InGa3O6 [Cm], +1% biaxial strain in the (010) plane; GFN1-xTB (tight binding); volume per atom: 12 Å³ per atom
tetragonal TaNb₂C₃ [No. 139], fixed TaNb₂N₃ cell; RPBE; electronic DOS in a window of about ±0.2 eV centered on the Fermi energy: 0.284 states/eV per atom
trigonal ordered W₀.₅Mo₀.₅Se₁.₅Te₀.₅ [No. 156], under uniaxial strain of -2.25% in the [112̄0] direction, other dimensions fixed; LDA; reciprocal of the direction-averaged inverse hole effective mass: 1.285 m0
PbCaZr2O6 [P4/mmm]; SevenNet-0 (machine-learned potential); volume per atom: 15 Å³ per atom
tetragonal cobalt difluoride [No. 136]; PBE+U; calculated Eg^dir: 3.922 eV
monoclinic HfNbV₂O₈ [No. 10]; LDA; volume per atom: 11 Å³ per atom
cubic iron monosilicide [No. 225]; PET-OMat-S (machine-learned potential) (remark: not the ground state); volume per atom: 13 Å³ per atom
CPb3 [Pm], -3.6% uniaxial strain along [100]; PBEsol; a-axis lattice constant: 7.671 Å; lattice constant b: 3.558 Å; unit cell dimension c: 12.37 Å; crystal density: 9.367 g/cc; mean nearest-neighbour distance: 2.483 Å; distance from carbon to the closest atom in its first coordination shell: 1.286 Å
LaBiGa2O6 [P4/mmm]; SevenNet-l3i5 (machine-learned potential); GH: 84.68 GPa; Hill Young's modulus EH: 220.1 GPa; C11: 274.7 GPa; C12: 138.8 GPa; C13: 133.2 GPa; C33: 286.6 GPa
orthorhombic ScPb₂NbO₆ [No. 38], -1.5% isotropic strain within the (100) plane; PBEsol (remark: doubtful); effective mass of electrons: 1.00 m0
cubic MoRu₂Al [No. 225], at 9 gigapascals; PBEsol; a-axis lattice constant: 5.992 Å; crystal density: 10.04 g/cc; mean nearest-neighbour distance: 2.595 Å; distance from ruthenium to the closest atom in its first coordination shell: 2.595 Å; longest Ru bond length in the first coordination shell: 2.595 Å; ΔV/V: -3.101 %
rhombohedral magnesium germanium diarsenide [No. 166]; r²SCAN+D3(BJ); volume per atom: 19 Å³ per atom
tetragonal Mn₃PtAs [No. 115]; r2SCAN; volume per atom: 20 Å³ per atom
tungsten(IV) oxide, 2D slab; PBE; calculated band-gap energy: 1.4 eV
tetragonal HfVO₄ [No. 123], at 12 gigapascals; PBEsol; net magnetization: 0.2 μ_B/atom
GeBiSbTe₄, 2D slab, uniaxially strained in-plane by +4%, normal to a shortest lattice vector; LDA; EA: 4.8 eV
cubic Co₃NiSi₈ [No. 221], +1% strain applied along the [110] axis; PET-OMat-S (machine-learned potential); volume per atom: 13 Å³ per atom
rocksalt titanium(IV) carbide, at 8 gigapascals; LDA; volume per atom: 9 Å³ per atom; vs experiment: TiC (Fm-3m) at ambient pressure: volume 10.13 Å³/atom (diffraction)
CsW2CrO7 [P21]; PBE+U; net magnetization: 0.5 μ_B/atom
tellurium-I, under uniaxial strain of +2% in the [11̄00] direction, other dimensions fixed; HSE06; calculated band-gap energy: 0.4 eV; vs experiment: unstrained Te (P3221): band gap 0.33 eV
cubic cesium hexachlororhenate(IV) [No. 225]; LDA; calculated band-gap energy: 0.6 eV
orthorhombic indium(II) selenide [No. 58]; PBEsol; compression modulus: 32 GPa; vs experiment: InSe (3-layer polytype, R3m): bulk modulus 35 GPa (ultrasonic measurement)
tetragonal ZrTi₃NbN₅ [No. 107], +3% isotropic strain within the (001) plane; PW91; calculated band-gap energy: 0.0 eV
trigonal Zn₃S₂Se [No. 156]; rSCAN; heat of formation: -0.9 eV per atom